ordered LiCl0.5Br0.5 [No. 156] (+2% biaxial strain in the (0001) plane, other dimensions held) was studied in DFT-PBEsol, where its static dielectric constant ε_0 equals 5.1.
TiNbMo2 [No. 12] (+4.5% shear strain between [001] and [010]) was studied in PET-OMat-S (machine-learned potential) (remark: without LO-TO splitting), where its highest phonon wavenumber at q = 0 (without LO–TO splitting) equals 248 cm-1.
NbCr3C4 [No. 12] (spins ferromagnetic) was studied in DFT-PBE, where its lattice constant a equals 9.757 angstrom, its b-axis length equals 3.018 angstrom, its unit-cell parameter c equals 5.207 angstrom, its density equals 6.541 g/cc, its nearest-neighbor distance averaged over all atoms equals 2.007 angstrom and its β (conventional cell) equals 100.5 deg.
SiC [No. 156] was studied in SevenNet-0 (machine-learned potential), where its V/N equals 10.7 Å3/atom. As measured, SiC (R3m) has a volume of 10.33 Å³/atom (diffraction).
zinc-blende GaN [F-43m] was studied in revTPSS, where its V/N equals 11.5 Å3/atom. As measured, GaN (P63mc) has a volume of 11.52 Å³/atom (diffraction).
Within DFT-PBEsol, InGaSe3 [No. 155] (remark: doubtful: it includes the strain energy of another functional's geometry) is found to have a formation enthalpy of -0.42 eV/atom.
Within GFN1-xTB (tight binding), AlB7N8 [Cmm2] (-1% uniaxial strain along [100]) is found to have a V/N of 10.2 Å3/atom.
Cu3Zn2Al5 [No. 8] (-1.2% uniaxial strain along [001]) was studied in DFT-PBEsol, where its calculated VBM–CBM gap equals 0.00 eV.
Within PBE+D3(BJ), HfZrNbS6 [P3m1] is found to have a V/N of 20.5 Å3/atom.
Within EAM (force field), NiAg [No. 194] is found to have a V/N of 14.5 Å3/atom.
MgTlH3 [No. 221] was studied in PET-OMAD-S (machine-learned potential), where its isotropic shear modulus μ (Hill approximation) equals 21.78 GPa, its polycrystalline Young's modulus (Hill) equals 55.50 GPa, its stiffness matrix element C11 equals 68.86 GPa, its stiffness matrix element C12 equals 26.92 GPa and its stiffness matrix element C44 equals 22.35 GPa.
Within DFT-PBEsol, SrIn2Se4 [No. 66] is found to have a V/N of 28.5 Å3/atom.
MgCdZn4O6 [No. 8] (-2.4% uniaxial strain along [010]) was studied in DFT-PBE, where its maximum first-shell Mg–neighbour separation r_max equals 2.008 angstrom and its mean lateral strain ε_lat equals 0.810 %.
Ti2V2GeSi [No. 99] was studied in PET-OMat-S (machine-learned potential), where its stiffness matrix element C11 equals 169.7 GPa, its stiffness matrix element C12 equals 174.9 GPa, its stiffness matrix element C13 equals 92.09 GPa, its stiffness matrix element C33 equals 303.5 GPa and its stiffness matrix element C44 equals 79.60 GPa.
Ba2LaAu3O7 [Pmmm] was studied in MACE-MPA-0 (machine-learned potential) (remark: without LO-TO splitting), where its highest phonon wavenumber at q = 0 (without LO–TO splitting) equals 597 cm-1.
Mg2HfSnO6 [No. 123] was studied in HSE06@PBE, where its calculated VBM–CBM gap equals 2.18 eV.
Within MACE-MPA-0 (machine-learned potential), ScTaO4 [No. 30] (+1.6% uniaxial strain along [001], other dimensions held) is found to have a wavenumber of the lowest-lying optical phonon at the Brillouin zone centre (negative if imaginary) of 119.1 cm-1.
SrSnTi2O6 [No. 123] was studied in DFT (LDA) (remark: doubtful), where its electron effective mass equals 0.57 mₑ.
B1 GeC was studied in DFT-PBE (remark: doubtful), where its electronic DOS in a window of about ±0.2 eV centered on the Fermi energy equals 0.435 states/eV per atom.
Within PBE+U, Rb2VW3O12 [No. 8] is found to have a formation enthalpy of -2.34 eV/atom.
Li2FeTe2 [P-4m2] was studied in DFT-PBE (remark: not the ground state; doubtful), where its electronic DOS in a window of about ±0.2 eV centered on the Fermi energy equals 0.764 states/eV per atom and its highest spin moment of any atom equals 3.177 μB.
Within EAM (force field), Co2Ni2CuPd [No. 156] (-1% uniaxial strain along [0001]) is found to have an E(ε) − E(0) of 0.873 meV atom⁻¹ and a uniaxial stress (tension positive) of -2.341 GPa.
Within LAK, CuSnO2 [No. 99] is found to have a Fermi-surface average of v_F of 4.566 10⁵ m/s.
Within SCAN, Cu2MgSnS4 [No. 164] (at 2 GPa) is found to have a calculated VBM–CBM gap of 0.00 eV. In the lab, Cu2MgSnS4 (I-42m) at ambient pressure shows a band gap of 1.6 eV.
Te [C2/m] was studied in PBE+rVV10L (remark: doubtful: the k-mesh, or the interpolation on it, may be too coarse), where its electronic DOS in a window of about ±0.2 eV centered on the Fermi energy equals 0.403 states/eV per atom and its Fermi-surface average of v_F equals 8.442 10⁵ m/s.
Ti3NbC4 [No. 215] (-1% uniaxial strain along [110]) was studied in SevenNet-l3i5 (machine-learned potential), where its V/N equals 13.5 Å3/atom.
Sn2GeSiO8 [No. 10] (+2.25% biaxial strain in the (001) plane) was studied in DFT-PBEsol, where its calculated VBM–CBM gap equals 0.87 eV.
Within DFT-PBE, ordered AlP0.5As0.5 [No. 160] (remark: doubtful: it includes the strain energy of another functional's geometry) is found to have a formation enthalpy of -0.54 eV/atom.
Within DFT-PBEsol, SnSi2Ge3 [Imm2] (+1% uniaxial strain along [001], other dimensions held) is found to have a wavenumber of the lowest-lying optical phonon at the Brillouin zone centre (negative if imaginary) of 62.36 cm-1.
Hf2GeSiO8 [No. 119] (+3% shear strain between [110] and [001]) was studied in HSE06@PBE, where its calculated direct band gap equals 6.777 eV.
2H-Ge (+2.4% uniaxial strain along [11-20]) was studied in Tersoff (force field), where its V/N equals 23.0 Å3/atom. Measurements on unstrained Ge (Fd-3m) find a volume of 22.63 Å³/atom (298 K, diffraction).
ZrSiO4 [No. 166] was studied in PBE0@PBE, where its calculated direct band gap equals 6.263 eV.